Q: What does PBEsol give for tetragonal PtRhCuAl$_{3}$ (I4/mmm)?
A: The density of states within about 0.4 eV of the Fermi level is 0.381 states/eV per atom and the highest zone-centre vibration of the computed cell is 344.6 cm⁻¹.

Task: estimate the r2SCAN result for rhombohedral Al$_{2}$O$_{3}$ (R3m) ((10$\bar{1}$0)-plane biaxial strain: +2.4%).
Answer: volume 9.3 Å³ per atom
Measurements on unstrained Al2O3 (R-3c) find a volume of 8.50 Å³/atom (diffraction).

Q: What does BEEF-vdW give for trigonal Cu$_{2}$In$_{3}$ (P$\bar{3}$m1)?
A: The density of states within about 0.2 eV of the Fermi level is 0.376 states/eV per atom.

Task: estimate the r2SCAN result for tetragonal MoIr$_{2}$Cu (P4/mmm).
Answer: density of states within about 0.2 eV of the Fermi level 0.834 states/eV per atom, mean Fermi velocity 5.200 10⁵ m/s, Drude plasma energy (mean over directions) 7.405 eV, Drude plasma energy (in the basal plane) 7.862 eV, Drude plasma energy (along c) 6.396 eV and resistivity times mean free path, ρλ (mean over directions) 5.695 10⁻¹⁶ Ω m²

Task: estimate the OFR2 result for rhombohedral AgSb$_{3}$ (R$\bar{3}$m).
Answer: density of states within about 0.2 eV of the Fermi level 0.503 states/eV per atom and mean Fermi velocity 9.927 10⁵ m/s

Q: What does HSE06 give for rhombohedral ordered BaSe$_{0.5}$Te$_{0.5}$ (R3m)?
A: The volume is 39.8 Å³ per atom.

Task: estimate the HSE06 result for monoclinic In$_{2}$Ga$_{3}$As$_{4}$Sb (Cm).
Answer: calculated smallest direct gap 0.603 eV and hole mass (harmonic mean over directions) 0.085 m_e

Task: estimate the LAK result for double perovskite Ba$_{2}$InSbO$_{6}$.
Answer: volume 14.6 Å³ per atom